First-principles data

[vdW-DF-cx] Au2NiMg4 [R-3m] (remark: doubtful: it includes the strain energy of another functional's geometry): formation energy per atom = -0.36 eV per atom
[r2SCAN] Ru2Pt2NiAl5 [P4/mmm], neutral Al-on-Pt antisite, 40-atom cell: maximum atomic displacement in the host lattice = 0.111 Å
[r2SCAN] MoTiC [R3m], neutral vacancy on the Ti sublattice (site 1 of 2), 24-atom cell, from the pure elements: ΔE_f = 4.06 eV
[PBEsol] ordered CdSe0.5S0.5 [P3m1]: effective mass of electrons = 0.08 mₑ
[r²SCAN+rVV10] stibnite Sb2S3, substitutional Ni on the Sb site (5-fold site), 1 in 16: computed maximum gap around the Fermi energy = 0.355 eV, computed gap between the highest occupied and lowest unoccupied levels = 0.355 eV [experiment: undoped Sb2S3 (orthorhombic stibnite, Pnma): band gap = 1.7 eV (single crystal, optical absorption)]
[HSE06] Rh3CoAl4 [P4/mmm], Zn substituting for Al (8-fold site), 1 in 16: density of states within about 0.4 eV of the Fermi energy = 0.178 states/eV per atom, spin polarization near the Fermi level = 33.26 %, total magnetic moment per cell = 2.781 μ_B, largest on-site spin moment = 1.213 μ_B
[PBEsol+DMFT] AlNi8(001) [I4/mmm], 3.5 Å film: largest lasting magnetic moment of any d shell in the paramagnetic regime = 0.447 μ_B, largest unscreened (instantaneous) d-shell local moment = 1.022 μ_B, quasiparticle mass enhancement factor m*/m_b = 3.084
[SevenNet-0 (machine-learned potential)] AlBiB2O6 [C2]: Θ_D (elastic) = 265.6 K
[rev-vdW-DF2] TaTe4I [P-1]: computed VBM–CBM gap = 0.34 eV
[EAM (force field)] Cu3Ag7 [P4mm]: bulk modulus = 112 GPa
[r2SCAN] PdPt4Zr(010) [Cmcm], 5.9 Å film: surface energy per unit area = 2.34 J m⁻²
[SG4] Al5Ni2Ta(100) [I4/mmm], 3.9 Å film: work function = 4.37 eV
[HSE06] AuScBaS3 [Cmcm]: computed maximum gap around the Fermi energy = 2.215 eV, computed gap between the highest occupied and lowest unoccupied levels = 2.215 eV
[r2SCAN] Ga4Ir2Sc3(100) [C2/m], 8.5 Å film: surface energy per unit area = 1.62 J m⁻²
[PET-OMat-S (machine-learned potential)] Sr3YPt8 [Cm], neutral Pt vacancy (site 4 of 4), 36-atom cell, from the pure elements: ΔE_f = 1.92 eV
[SOGGA] AlSiP3(001) [Pnma], 12.1 Å film: electron affinity = 4.64 eV